Calculated properties

Within r2SCAN, Mg3Sb2 [Pn-3m] is found to have a mean atomic volume of 29.0 Å^3/atom. As measured, Mg3Sb2 (P-3m1) has a volume of 26.18 Å³/atom (diffraction).
C14 HfAl2 [P63/mmc] (-0.8% biaxial strain in the (0001) plane) was studied in PBE, where its mean atomic volume equals 17.2 Å^3/atom.
HfTaNbN3 [P21/m] (-0.8% uniaxial strain along [100]) was studied in PET-OMat-S (machine-learned potential), where its mean atomic volume equals 11.2 Å^3/atom.
Within EAM (force field), AlNi [R-3m, no. 166] is found to have a mean atomic volume of 12.2 Å^3/atom. Measurements on AlNi (Pm-3m) find a volume of 11.96 Å³/atom (diffraction).
Within PBEsol, MgCu4S5 [I-4] is found to have a mean atomic volume of 17.9 Å^3/atom.
Hf2Zr5CN6 [Cm, no. 8] (biaxially strained by -2.4% in the (001) plane) was studied in PBEsol, where its mean atomic volume equals 11.5 Å^3/atom.
Mg2Cd2CaZnSe6 [Cm, no. 8] was studied in PBEsol, where its mean atomic volume equals 27.4 Å^3/atom.
Tl3AsSe3 (thallium arsenic selenide) [R3m, no. 160] was studied in r2SCAN, where its mean atomic volume equals 30.1 Å^3/atom. Experiment gives it a volume of 28.50 Å³/atom (diffraction).
Li4AsH [I41/a] was studied in PET-MAD-S 1.6+D3(BJ) (machine-learned potential), where its mean atomic volume equals 14.6 Å^3/atom.
Within rev-vdW-DF2, Cd2GaTaBi4 [Pmm2, no. 25] is found to have a mean atomic volume of 36.6 Å^3/atom.
Within PBEsol, InNbS4 [Cmmm, no. 65] is found to have a mean atomic volume of 22.1 Å^3/atom.
Within PBE, Li4GeCS6 [Cm, no. 8] is found to have a mean atomic volume of 20.4 Å^3/atom.
Within Stillinger-Weber (force field), Cd2Zn2S3Se [R3m] (-1.5% uniaxial strain along [0001]) is found to have a mean atomic volume of 22.6 Å^3/atom.
ordered Sn0.5Ge0.5 [R3m, no. 160] was studied in PBEsol, where its mean atomic volume equals 28.7 Å^3/atom.
Within PBEsol, RuCoPtSi6 [Imm2, no. 44] is found to have a mean atomic volume of 14.5 Å^3/atom.
Within PBE, Hg2Cd2O3S [P4/mmm, no. 123] is found to have a mean atomic volume of 15.8 Å^3/atom.